Computed values

Task: estimate the MN15 result for orthorhombic B₄P₃Sb in Amm2.
Answer: theoretical direct gap Eg,dir 2.726 eV

Q: What does DFT-PBEsol give for InAl2P2As in Cm?
A: The theoretical direct gap Eg,dir is 1.587 eV.

As measured, HfO2 (phase not stated) has a smallest direct gap of 5.9 eV.
Task: estimate the M06-SX result for t-hafnium oxide.
Answer: theoretical direct gap Eg,dir 6.896 eV

In experiments on unstrained SrNbNO2 (perovskite, I4/mcm), the band gap is 1.8 eV (powder, UV-vis diffuse reflectance spectroscopy).
Task: estimate the DD-RSH-CAM result for tetragonal SrNbNO₂ in P4mm (using the BaNbNO₂ cell parameters).
Answer: theoretical direct gap Eg,dir 4.201 eV

Q: What does HSEsol give for Mg2Cd2STe3 in Cm?
A: The theoretical direct gap Eg,dir is 2.046 eV, the directionally averaged hole effective mass (harmonic mean) is 0.361 m₀, the arithmetic mean of the Voigt and Reuss shear moduli is 15.07 GPa, the E_Hill is 40.64 GPa, the Voigt-Reuss-Hill Poisson ratio ν_VRH is 0.348 and the polycrystalline longitudinal sound velocity is 3.729 km/s.

Task: estimate the GLLB-SC result for trigonal InGa₃Te₃S in P3m1 (at 2 GPa).
Answer: theoretical direct gap Eg,dir 1.056 eV

Task: estimate the r²SCAN+D4 result for tetragonal aluminum arsenate in I-4.
Answer: theoretical direct gap Eg,dir 5.347 eV

Task: estimate the hybrid DFT (HSE06) result for half-Heusler YPdSb in F-43m (-1.2% biaxial strain parallel to (001)).
Answer: theoretical direct gap Eg,dir 1.308 eV

Task: estimate the SCAN+rVV10 result for orthorhombic Al₃As₂Sb in Imm2 (+1.5% biaxial strain parallel to (010)).
Answer: theoretical direct gap Eg,dir 1.337 eV

Task: estimate the GW (G0W0 from r²SCAN) result for monoclinic SnCdHgZnS₄ in Pm.
Answer: theoretical direct gap Eg,dir 2.688 eV

Q: What does DD-r²SCANH give for monoclinic zinc tungstate (uniaxially strained by +1.2% along [001])?
A: The theoretical direct gap Eg,dir is 5.048 eV.

Experimentally, unstrained ZnO (zinc blende, F-43m) has a band gap of 3.27 eV.
Task: estimate the hybrid DFT (HSE06) result for cubic zinc oxide in F-43m (uniaxially strained by -1.2% along [001]).
Answer: theoretical direct gap Eg,dir 2.353 eV, energy difference ΔE with respect to the unstrained lattice 0.332 meV/atom and stress along the uniaxial loading direction (positive for tension) -0.728 GPa

Q: What does B3LYP give for triclinic Ag₂ZnGeTe₂Se₂ in P1?
A: The theoretical direct gap Eg,dir is 1.284 eV.

Q: What does HISS+SOC give for Ca2HgGe in Fm-3m?
A: The theoretical direct gap Eg,dir is 0.372 eV.

When unstrained WO3 (P21/c) is measured, the smallest direct gap is 3.5 eV (direct optical gap, photoelectrochemical).
Q: What does DFT-PBEsol give for tetragonal tungsten trioxide in P-42₁m (+1.5% biaxial strain parallel to (001)) (remark: doubtful)?
A: The theoretical direct gap Eg,dir is 1.597 eV.

Task: estimate the GW (G0W0 from r²SCAN) result for monoclinic Sr₂H₄SeS₃ in Cm.
Answer: theoretical direct gap Eg,dir 5.611 eV